Within MACE-MPA-0 (machine-learned potential), MgZnGe₂O₄ in #8 is found to have a cell volume per atom of 13.5 A^3/atom.
Within DFT-PBEsol, RhCo₇ in #12 (+1% uniaxial strain parallel to [001]) is found to have a cell volume per atom of 10.9 A^3/atom.
Within DFT (LDA), Pb₃SnS₄ in #65 is found to have a cell volume per atom of 24.1 A^3/atom.
KFeSe₂ in #15 (+0.75% isotropic strain within the (001) plane) was studied in DFT-PBEsol, where its cell volume per atom equals 26.0 A^3/atom.
Within PET-MAD-S 1.6 (machine-learned potential), SiCO₄ in #4 (+2.4% isotropic strain within the (010) plane) is found to have a cell volume per atom of 11.0 A^3/atom.
Within PET-MAD-S 1.6 (machine-learned potential), wurtzite InSb (starting prototype: wurtzite) is found to have a cell volume per atom of 35.0 A^3/atom. In experiments on InSb (F-43m), the volume is 33.98 Å³/atom (diffraction).
Within DFT-r2SCAN, AgInSn₂ in #12 is found to have a cell volume per atom of 24.8 A^3/atom.
TiMoS₃Se in #156 was studied in PBE+D3(BJ), where its cell volume per atom equals 18.4 A^3/atom.
Within SevenNet-0 (machine-learned potential), ordered W₀.₂₅Mo₀.₇₅N in #187 (+2% uniaxial strain parallel to [11̄00]) is found to have a cell volume per atom of 10.3 A^3/atom.
Within DFT-PBE, MnSO4 in Cmcm is found to have a cell volume per atom of 12.6 A^3/atom. In experiments on it, the volume is 12.09 Å³/atom (diffraction).
Within MACE-MPA-0+D3(BJ) (machine-learned potential), diopside (CaMgSi2O6) in C2/c (+2% biaxial strain in the (001) plane) is found to have a cell volume per atom of 11.5 A^3/atom. Experimentally, unstrained CaMgSi2O6 (C2/c) has a volume of 10.96 Å³/atom (297 K, diffraction).
HfO2 in Pca21 was studied in DFT-PBEsol, where its cell volume per atom equals 10.9 A^3/atom. In experiments on HfO2 (P21/c), the volume is 11.53 Å³/atom (diffraction).
Ni₃Au₃Sn₂ in #38 was studied in PET-OMat-S (machine-learned potential) (remark: doubtful: it relaxed to a cell whose proportions differ from the given one's by over 8%), where its cell volume per atom equals 17.0 A^3/atom.
Within DFT-PBEsol, AlNb₄VN₆ in #156 is found to have a cell volume per atom of 9.8 A^3/atom.
YTe in #187 was studied in DFT-r2SCAN, where its cell volume per atom equals 29.6 A^3/atom. In experiments on YTe (Fm-3m), the volume is 28.30 Å³/atom (diffraction).
Within PET-OMat-S+D3(BJ) (machine-learned potential), Ga2AlN3 in I-4m2 is found to have a cell volume per atom of 11.1 A^3/atom.